Computed values

Formula	Symmetry	Case	Method	Remark	Computed minimum direct band gap [eV]	experiment
phenacite-type Ge<sub>3</sub>N<sub>4</sub>	-	-	HSE06@PBE	-	3.128	-
Sb<sub>2</sub>Se<sub>3</sub>	#62	2D slab, number of layers: 2	r²SCAN+D4	-	1.113	bulk Sb2Se3 (orthorhombic, Pnma): smallest direct gap = 1.17 eV (298 K)
ZrSnS<sub>4</sub>	#74	-	HSE06@PBE	doubtful: the step to a band edge, which was taken from another method's bands, may not hold here	1.200	-
wurtzite InP(10-10)	#186	3.6 Å thin film	r2SCAN	-	2.109	InP (P63mc): band gap = 1.42 eV (nanostructure, 300 K, photoluminescence)
LaLuS<sub>3</sub>(100)	#11	20.6 Å thin film	PBE+D3(BJ)	-	2.020	-
CdZnSb<sub>3</sub>I(010)	#9	10.0 Å thin film	PBE	-	0.365	-
rock salt BaO(001)	#225	5.5 Å thin film	HSE06@PBE	-	3.326	bulk BaO (NaCl type, Fm-3m): smallest direct gap = 3.98 eV (single crystal, 2 K, direct gap at X point)
Pb2SeTe	R-3m	(11-20) surface, 9.0 Å film	PBE	-	1.056	bulk PbSe0.5Te0.5 (alloy, Fm-3m): band gap = 0.3 eV (300 K, optical gap)